C3H3O2Br (Cmc21): theory against experiment

Volume: calculated: r2SCAN+D4 11.88 Å³/atom; r2SCAN+D3(BJ) 11.6 Å³/atom; MACE-MPA-0+D3(BJ) (machine-learned potential) 13.24 Å³/atom; r2SCAN+rVV10 11.56 Å³/atom; HSE06+D3 12.25 Å³/atom; PBEsol+D4 11.59 Å³/atom; rVV10 11.63 Å³/atom | lab: 12.60 Å³/atom (291 K, diffraction); 12.01 Å³/atom (100 K, diffraction)